Compound & Space group & System & Method & V/N [Å^3/atom] & experimental value \\
\hline
Ga$_4$MnNi$_3$La$_2$ & P$\bar{4}$m2 & - & PET-OMat-S (machine-learned potential) & 18.0 & - \\
triclinic WCuO$_4$ & - & under biaxial strain of +1.2% in the (001) plane & r2SCAN & 11.3 & unstrained WCuO4 (P-1): volume = 11.10 Å³/atom (diffraction) \\